crystal; space group; system; functional; remark; result; lab value
Zr8FeNiCo2; P4212, #90; 2/2 SL; MACE-MPA-0 (machine-learned potential); -; enthalpy of formation -0.25 eV/atom; -
PtNi4; I4/m, #87; -; TPSS; -; "density of states N(E) averaged over approximately E_F ± 0.4 eV 1.391 states/eV per atom; spin polarization P close to the Fermi level -61.66 %; maximum spin magnetic moment on a single atom 0.689 μ_B"; -
YbPdPtPb; P4/mmm, #123; 1/1 SL; TASK; 4f levels left out; calculated energy gap 0.00 eV; -
3R-MoS2; -; -; r²SCAN+D3(BJ); -; enthalpy of formation -1.07 eV/atom; MoS2 (P63/mmc): formation enthalpy = -275.7 kJ/mol (298 K)
AgAuCu2Co2Sn2; Pmmm, #47; 1/1 SL; r²SCAN; doubtful: the cells may be in different spin or electronic states, so their differences needn't come from the stated change; average distance from Au to its 12 nearest neighbors 2.764 Å; -
NbPd3; Pmmn, #59; -; r²SCAN; -; density of states N(E) averaged over approximately E_F ± 0.4 eV 0.556 states/eV per atom; -
Ni2PdPtSi2; P4mm; 1 + 1 superlattice; r²SCAN; -; volume per atom 12.6 A^3/atom; -
KNaCu2TeSe; P3m1, #156; 1/1 SL; r²SCAN; -; calculated energy gap 0.17 eV; -
Si2Ge2N4SO; Cm, #8; 1/1 SL; SevenNet-l3i5 (machine-learned potential); -; volume per atom 14.1 A^3/atom; -
Hg2ZnCdS4; Pm; 2 + 2 superlattice; HSE06; -; volume per atom 24.3 A^3/atom; -
Ti2GaGe; P63/mmc, #194; -; PBEsol; -; volume per atom 17.2 A^3/atom; -
La4PTeSe2; P2/m; -; r²SCAN; -; volume per atom 29.7 A^3/atom; -
KGdSe2; R-3m, #166; -; r²SCAN; -; magnetic moment per atom 1.75 μB per atom; -
SrAgIn2Sn; I4mm, #107; -; PET-OMat-S (machine-learned potential); -; enthalpy of formation -0.37 eV/atom; -
MnFeNi4GaSi; P4/mmm, #123; 1/1 SL; MACE-MPA-0 (machine-learned potential); -; volume per atom 11.7 A^3/atom; -
CoSn2; I4/mcm, #140; -; LDA; doubtful: it includes the strain energy of another functional's geometry; enthalpy of formation -0.15 eV/atom; -
Hf2Ti2Fe3Ir; P4mm, #99; 2/2 SL; r²SCAN; doubtful; enthalpy of formation -0.38 eV/atom; -
TaNbCSe2; -; 2D form, double layer, interlayer rotation 180°, Se at the Nb top site; r²SCAN+D3(BJ); -; "density of states N(E) averaged over approximately E_F ± 0.2 eV 0.223 states/eV per atom; interlayer binding energy E_b of the two sheets 0.505 J/m²"; -
Pd2Pt2NiCu3; P4mm, #99; 1/1 SL; LDA; -; "density of states N(E) averaged over approximately E_F ± 0.4 eV 1.022 states/eV per atom; spin polarization P close to the Fermi level -15.39 %; maximum spin magnetic moment on a single atom 0.684 μ_B; magnetocrystalline anisotropy per atom (positive favours an easy axis over an easy plane) -0.051 meV/atom; magneto-crystalline anisotropy energy (MAE) per volume (positive values favour an easy axis) -0.651 MJ/m³; μ_orb of the most magnetic element 0.038 μ_B"; -
YGe3; Cmcm; -; MS2; doubtful: it includes the strain energy of another functional's geometry; enthalpy of formation -0.52 eV/atom; -
ScAuCd; P4/mmm; -; OFR2; -; volume per atom 19.2 A^3/atom; -
SnSi4C; Cm, #8; -; TASK; -; density of states N(E) averaged over approximately E_F ± 0.4 eV 0.110 states/eV per atom; -
VWNi8; Pmmm; 1 + 1 superlattice; MACE-MPA-0 (machine-learned potential); -; bulk modulus B_0 209 GPa; -
YCu3AsP; P-3m1, #164; 2/2 SL; WC; -; density of states N(E) averaged over approximately E_F ± 0.4 eV 0.119 states/eV per atom; -
Zr3CuAuIn; Pmma, #51; 2/2 SL; r²SCAN; -; volume per atom 19.6 A^3/atom; -
TiSnS4; C2/m, #12; -; LDA; doubtful: it includes the strain energy of another functional's geometry; enthalpy of formation -0.98 eV/atom; -
LaTaO4; Cmc21, #36; -; WC; doubtful: it includes the strain energy of another functional's geometry; enthalpy of formation -3.40 eV/atom; -
CsKAgF5; Pmm2; 2 + 2 superlattice; r²SCAN; -; volume per atom 20.1 A^3/atom; -
Ta2Pd5Ir5; P2/m, #10; 1/1 SL; HISS; -; calculated energy gap 0.00 eV; -
Hf2Sn2S7Te; Cm, #8; -; r²SCAN+D3(BJ); -; average distance from Sn to its 6 nearest neighbors 2.611 Å; -
Sr2MnZnO2Se2; P3m1, #156; -; HSE06; -; magnetic moment per atom 0.62 μB per atom; -
Ga2SbAs; P3m1, #156; 2/2 SL; SevenNet-l3i5 (machine-learned potential); -; volume per atom 26.6 A^3/atom; -